Computed values

When FeSi₂ in P4/mmm, tetragonal is calculated with SCAN, the cell volume per atom is 12.1 Å³ per atom. Experiment gives FeSi2 (P4/mmm) a volume of 12.47 Å³/atom (diffraction).